Calculated properties

crystal & symmetry & case & theory & result & experiment \\
\hline
Hf$_2$GaSb$_3$ & P$\bar{4}$m2, no. 115 & pressurized to 4.5 GPa & DFT (r2SCAN) & mean density of states in a window of roughly ±0.2 eV centred on E$_F$ 0.322 states/eV per atom & - \\
CaMn$_2$Sb$_2$ & P2$_1$/m, no. 11 & lattice parameters set to CaMn$_2$Bi$_2$ values & DFT (r2SCAN) & mean density of states in a window of roughly ±0.2 eV centred on E$_F$ 0.356 states/eV per atom; spin polarization near E$_F$ 41.42 %; largest atomic spin magnetic moment 4.381 μ_B & unstrained CaMn2Sb2 (trigonal CaAl2Si2-type, P-3m1): ordered moment 2.8 μB (for Mn, neutron diffraction) \\
Rh2Ga2Ge & P-3m1 & on the lattice of Co2Ga2Ge & r2SCAN+rVV10 & mean density of states in a window of roughly ±0.2 eV centred on E$_F$ 0.320 states/eV per atom & - \\
PdCuO$_2$ & C2/m, no. 12 & lattice parameters set to PdAgO$_2$ values & SG4 & mean density of states in a window of roughly ±0.2 eV centred on E$_F$ 0.328 states/eV per atom & - \\